GaTiN2 in P4/mmm by the RPA on formation and cohesion (on r2SCAN's orbitals) (remark: from hcp Ti) → formation energy by the RPA -0.80 eV per atom
SrAg2Se2 in P-3m1 by derived from r2SCAN and from AFQMC on cohesion (with the RPA's size correction) → cohesive energy by AFQMC per volume 0.141 eV/Å³
TiMoN2 in P4/mmm by r²SCAN → largest atomic moment 0.66 μB, magnetisation 0.00 T, size of the spin polarisation at Fermi level 0.00 %, lead of parallel spins over the best other order -27 meV per magnetic atom
Y2Co7B3 in P6/mmm by r²SCAN → net magnetic moment 0.5 μB per atom [observed: saturation moment per atom = 0.1767 μB (polycrystal, 4.2 K, magnetisation to 9 T)]
cubic trivanadium silicide, (110) face by r²SCAN → surface energy 2.6 J/m²
Ca2Si5N8 in Cc by r²SCAN → density 3.07 g/cm³, energy above competing phases -38 meV/atom, cohesive energy 5.80 eV/atom
YMn2Pd9 in P4/mmm by r²SCAN → bulk modulus 151 GPa
Mg2AlCr3S8 in R-3m by r²SCAN → net magnetic moment 0.0 μB per atom
LaAuSn2 in P21/m by r²SCAN → density 8.93 g/cm³, energy above competing phases 12 meV/atom, cohesive energy 4.17 eV/atom, states at Fermi level 0.19 per eV per atom
Zr3AsTe3 in P2_1/m by r²SCAN → density 6.56 g/cm³, energy above competing phases 22 meV/atom, cohesive energy 4.95 eV/atom, states at Fermi level 0.45 per eV per atom
NiPd4 in I4/mmm by r²SCAN → formation energy 0.0 eV per atom
K2NaInAs2 in Ibam by HSE → calculated band gap 1.4 eV